When FeSi (P213) is measured, the shear modulus is 116.5 GPa (ultrasonic interferometry with synchrotron X-rays) and the Young's modulus is 312 GPa (polycrystal, 273 K, flexural resonance). PBEsol predicts that CsCl-type FeSi has a shear modulus of 126 GPa and a Young's modulus E of 326 GPa.
r2SCAN predicts that CaCuLaSi3 [Fmmm] has a shear modulus of 60 GPa and a Young's modulus E of 146 GPa.
r2SCAN predicts that Ba3O8Ti3 [C2/m] has a shear modulus of 89 GPa and a Young's modulus E of 222 GPa.
r2SCAN gives Ag2BeS4Sn [I-42m] a shear modulus of 22 GPa and a Young's modulus E of 60 GPa.
r2SCAN predicts that K3BN2 [P21/c] has a shear modulus of 12 GPa and a Young's modulus E of 32 GPa.
r2SCAN predicts that Sc4Ni3Ir [Pmmm] has a shear modulus of 55 GPa and a Young's modulus E of 145 GPa.
r²SCAN+rVV10 gives As4Au2Ba [Fddd] a shear modulus of 14 GPa and a Young's modulus E of 37 GPa.
r2SCAN predicts that Cu12GaSi3 [P4/mmm] has a shear modulus of 64 GPa and a Young's modulus E of 170 GPa.
r²SCAN+rVV10 predicts that HgK2O2 [I4/mmm] has a shear modulus of 16 GPa and a Young's modulus E of 43 GPa.
r2SCAN predicts that N6Ta3Y [Ia-3] has a shear modulus of 95 GPa and a Young's modulus E of 248 GPa.
r²SCAN+D4 gives PrRhBr [P-3m1] a shear modulus of 14 GPa and a Young's modulus E of 38 GPa.
r2SCAN predicts that Ca3Ga3Si2 [Cmcm] has a shear modulus of 38 GPa and a Young's modulus E of 93 GPa.